InGaAlAs3 (indium gallium aluminum arsenide) (P3m1, No. 156), (11-20) facet, 6.3 Å film; DFT-PBE; surface energy per unit area 0.57 J/m^2
TiO2 (titanium oxide) (Pnma, No. 62), (010) facet, 5.5 Å film; DFT-HSE06; calculated lowest direct bandgap 5.228 eV [experiment: bulk TiO2 (anatase, I41/amd): smallest direct gap = 3.98 eV (experiment quoted from earlier work)]
Ti2GeSi3 (C2); vdW-DF-cx; density of electronic states g(E) within roughly 0.2 eV on either side of the Fermi level 0.369 states/eV per atom
MgNiO2 (magnesium nickel oxide) (R-3m, No. 166), (11-20) facet, 4.5 Å film; DFT-PBE; E_vac − E_VBM 3.90 eV
Ti3Pb (P63/mmc), (0001) surface, 4.7 Å film; DFT-PBEsol; density of electronic states g(E) within roughly 0.2 eV on either side of the Fermi level 1.986 states/eV per atom
In5P3As2 (I-4m2), (100) surface, 4.3 Å film; DFT-PBE; surface energy per unit area 0.42 J/m^2
NaPb intermetallic (P4/mmm, No. 123), (110) facet, 7.1 Å film; DFT-PBE; calculated band gap 0.00 eV
Mg3ScAg4 intermetallic (Im-3m, No. 229); DFT-PBE; atomic volume 19.2 Å^3/atom
Li2Pt3B (lithium platinum boride) (P4332, No. 212), (001) facet, 5.1 Å film; r2SCAN+rVV10; density of electronic states g(E) within roughly 0.2 eV on either side of the Fermi level 0.286 states/eV per atom
(001)-oriented scheelite-type RbTcO4 surface, 6.5 Å film; DFT (LDA); E_vac − E_VBM 7.72 eV
(10-10)-oriented wurtzite ZnO surface, 5.6 Å film; PW91 (remark: doubtful: it includes the strain energy of another functional's geometry); surface energy per unit area 0.86 J/m^2
LiBa3N (P63/mmc); SevenNet-0 (machine-learned potential); heat of formation -0.31 eV/atom
(001)-oriented SC16 AlAs surface, 10.4 Å film; DFT-r2SCAN; calculated lowest direct bandgap 1.865 eV [experiment: bulk AlAs (zincblende, F-43m): smallest direct gap = 3.03 eV (300 K, excitonic gap, high impurity content, photoluminescence)]
LiNiCdIn (F-43m), (110) surface, 6.8 Å film; DFT-PBE; mean NN distance 2.718 angstrom; film thickness (nucleus to nucleus) 5.205 angstrom; shortest interatomic contact 2.628 angstrom
ordered W0.5Mo0.5S1.5Te0.5 (P3m1, No. 156), substitutional phosphorus on the sulfur site (site 1 of 3), 1 in 12; PET-MAD-S 1.6+D3(BJ) (machine-learned potential); substitution energy 1.38 eV
(001)-oriented TiGeO4 surface (P21/c, No. 14), 9.8 Å film; TPSS; electron affinity 4.64 eV